Simulation summary

InGa5PAs5 [P2], Cd substituting for Ga (site 2 of 3), 1 in 10
functional: DFT (LDA)
remark: doubtful: it includes the strain energy of another functional's geometry
substitutional energy: 1.05 eV

Ru$_2$PtAl$_3$ [#123]
functional: DFT (PBEsol)
lowest zone-centre optic mode frequency (negative when imaginary): 89.06 cm⁻¹

Li$_5$Y$_3$ [#38]
functional: hybrid DFT (HSE06)
remark: doubtful
incompressibility: 24 GPa

Y$_2$Pt$_6$Si (100) [#12], 9.3 Å thick film
functional: DFT (PBEsol)
specific surface energy: 1.80 J/m^2

CsNaPbF$_6$ [#149], neutral vacancy on the F sublattice, 27-atom cell, chemical potentials of the pure elements
functional: r²SCAN+rVV10
E$_{form}$: 3.44 eV

Pb2HfTiO6 [Cm], neutral O vacancy (site 2 of 4), 30-atom cell, from the pure elements
functional: MACE-MPA-0 (machine-learned potential)
E$_{form}$: 5.14 eV

AtBr2Cl [Cmc21]
functional: optB88-vdW
formation energy from the elements: -0.52 eV atom⁻¹

MgHgSn$_2$P$_4$ [#82]
functional: vdW-DF-cx
computed maximum bandgap in the neighbourhood of the Fermi energy: 0.650 eV
computed HOMO-LUMO gap: 0.650 eV

Sn$_6$Te$_3$SeS$_4$ [#1]
functional: PET-OMat-S (machine-learned potential)
formation energy from the elements: -0.32 eV atom⁻¹

Ag$_2$Sb$_2$Se$_5$S [#8]
functional: hybrid DFT (HSE06)
remark: doubtful: it includes the strain energy of another functional's geometry
mixing energy relative to AgSbSe$_3$ and AgSbS$_3$ in the C2/m structure: -1.373 meV/atom

niobium diarsenide (NbAs$_2$) [#12]
functional: DFT (PBEsol)
cell volume per atom: 17.7 A^3/atom
measured: volume 18.01 Å³/atom (295 K, diffraction)

BeMg$_2$Te$_2$Se [#8]
functional: PET-OMAD-S (machine-learned potential)
cell volume per atom: 27.0 A^3/atom

SrMo$_4$W$_2$S$_8$ [#2]
functional: MACE-MPA-0 (machine-learned potential)
mixing energy relative to SrMo$_6$S$_8$ and SrW$_6$S$_8$ in the R-3 structure: -14.98 meV/atom

LuBiO$_3$ (100) [#62], 6.1 Å thick film
functional: HISS+SOC
remark: doubtful: it includes the strain energy of another functional's geometry
specific surface energy: 0.85 J/m^2

In$_2$Ga$_2$S$_3$Se [#8], two-dimensional crystal, 2 layers thick
functional: rev-vdW-DF2
remark: doubtful
ionization potential (IP): 6.21 eV

KTlAu$_2$Te$_2$ (11-20) [#164], 11.6 Å thick film
functional: hybrid DFT (HSE06)
ionization potential (IP): 4.84 eV